{"formula": "tetragonal ordered CdS0.4Se0.4Te0.2", "sg": "I-4m2", "case": "at 2 GPa", "xc": "HSEsol", "calculated minimum direct band gap [eV]": 1.381}
{"formula": "monoclinic ordered W0.25Mo0.75S1.5Se0.5", "sg": "Cm", "case": "at 6 GPa", "xc": "r2SCAN+D3(BJ)", "longest Se–neighbour distance in the first coordination sphere [Å]": 2.508, "relative change in volume ΔV/V_0 [%]": -8.358}
{"formula": "monoclinic In2GaN3", "sg": "Cm", "case": "[001] axis strained uniaxially by -1.2%", "xc": "GGA-PBE", "strain energy [meV/atom]": 1.021, "σ_uniaxial (tensile > 0) [GPa]": -1.883}
{"formula": "tetragonal MnHgS2", "sg": "P-4m2", "xc": "PET-OMat-S (machine-learned potential)", "remark": "not the ground state", "average volume per atom [Å^3/atom]": 24.3}
{"formula": "monoclinic HfNb2MoN4", "sg": "P2/m", "xc": "optB88-vdW", "electronic DOS in a window of about ±0.2 eV centered on the Fermi energy [states/eV per atom]": 0.268}
{"formula": "rhombohedral BaTiO3", "sg": "R3m", "observed": "volume 12.84 Å³/atom (diffraction)", "xc": "GGA-PBE", "average volume per atom [Å^3/atom]": 13.4}
{"formula": "Be2Zn2SeSTe2", "sg": "P3m1", "xc": "GGA-PBEsol", "average volume per atom [Å^3/atom]": 21.6}
{"formula": "rhombohedral CuNiTe2", "sg": "R-3m", "xc": "GGA-PBE", "electronic DOS in a window of about ±0.2 eV centered on the Fermi energy [states/eV per atom]": 0.637, "average electron speed at the Fermi level [10⁵ m/s]": 6.402}
{"formula": "Ta3Nb3C2N4", "sg": "Pm", "xc": "GGA-PBE", "cell parameter a [Å]": 5.223, "cell parameter along the b axis [Å]": 5.868, "unit cell dimension c [Å]": 5.300, "theoretical density [g/cc]": 10.59, "mean NN distance [Å]": 2.100, "interaxial angle β in the conventional cell [degrees]": 119.5}
{"formula": "cubic perovskite KCdF3", "xc": "r²SCAN", "calculated minimum direct band gap [eV]": 5.692}
{"formula": "ordered MoS1.5Se0.5", "case": "freestanding sheet", "xc": "r²SCAN", "calculated minimum direct band gap [eV]": 1.705}
{"formula": "rhombohedral TiTaSi2", "sg": "R-3m", "case": "+2% biaxial strain in (0001), no Poisson relaxation", "xc": "GGA-PBE", "calculated bandgap energy [eV]": 0.00}